Within r2SCAN, a silver-for-palladium substitution in palladium silicide (Pd2Si) (Fm-3m) (1 of 16 replaced) is found to have a unit-cell parameter a of 5.710 Å, a mean dopant–neighbour distance over the 4 closest atoms of 2.539 Å and a ΔV/V (per-atom volumes) of 1.061 %. Within PBE+D3(BJ), NbWMo2Se8 (P3m1) is found to have a unit-cell parameter a of 3.314 Å and a lattice parameter c of 25.34 Å. Within PBEsol, a silicon-for-aluminum substitution in InAlSb2 (R3m) (in-plane biaxial strain of +0.75%, (0001) orientation (pseudocubic {111}), 1-in-7 substitution) is found to have a unit-cell parameter a of 4.518 Å, a lattice parameter c of 21.86 Å, a mean dopant–neighbour distance over the 4 closest atoms of 2.689 Å and a ΔV/V (per-atom volumes) of -0.042 %. Within PBE+D3(BJ), Ga2SeS (P3m1) is found to have a unit-cell parameter a of 3.698 Å and a lattice parameter c of 15.63 Å. A gallium-for-silicon substitution (site 2 of 7) in 21R-silicon carbide (R3m) (x_Ga = 14.3%) was studied in PBEsol, where its unit-cell parameter a equals 3.090 Å, its lattice parameter c equals 53.91 Å, its mean dopant–neighbour distance over the 4 closest atoms equals 1.999 Å and its ΔV/V (per-atom volumes) equals 2.515 %. A gallium-for-aluminum substitution in sapphire (alumina) (1 of 16 replaced) was studied in PBE, where its unit-cell parameter a equals 4.824 Å, its lattice parameter c equals 13.15 Å, its mean dopant–neighbour distance over the 6 closest atoms equals 2.002 Å and its ΔV/V (per-atom volumes) equals 0.945 %. Within PBE, substitutional nickel in molybdenum (Mo) (1 of 32 replaced) is found to have a unit-cell parameter a of 3.153 Å, a mean dopant–neighbour distance over the 8 closest atoms of 2.744 Å and a ΔV/V (per-atom volumes) of -0.792 %. 9R lithium was studied in PBEsol, where its unit-cell parameter a equals 3.079 Å and its lattice parameter c equals 22.38 Å. Experimentally, it has a = 3.101, c = 22.765 Å (20 K, diffraction). AuGa (Pnma) was studied in PBE, where its unit-cell parameter a equals 6.171 Å, its cell parameter along the b axis equals 3.712 Å, its lattice parameter c equals 6.441 Å, its crystal density equals 12.01 g/cm³, its mean distance to the closest neighbouring atom equals 2.640 Å and its shortest nearest-neighbor distance equals 2.640 Å. Experiment gives it a = 6.267, b = 3.421, c = 6.397 Å (diffraction, on the paper's own axes). A nitrogen-for-oxygen substitution (site 6 of 6) in β′-molybdenum trioxide (P21/c) (1 of 24 replaced) was studied in r2SCAN (remark: doubtful: the cells may differ in a second way, such as a distortion that only some of them made, so their differences needn't come from the stated change), where its unit-cell parameter a equals 7.451 Å, its cell parameter along the b axis equals 7.482 Å, its lattice parameter c equals 10.85 Å, its average distance from the impurity site to its closest neighbour equals 1.842 Å and its ΔV/V (per-atom volumes) equals -0.024 %. PtCuAl3 (P3m1) was studied in PBE, where its unit-cell parameter a equals 4.238 Å and its lattice parameter c equals 5.075 Å. Within PBE, CuAu-ordered Ga2PAs (P-4m2) is found to have a unit-cell parameter a of 3.975 Å, a lattice parameter c of 5.628 Å, a crystal density of 4.581 g/cm³, a mean distance to the closest neighbouring atom of 2.421 Å and a mean interatomic distance between gallium and its 4 nearest neighbouring atoms of 2.436 Å.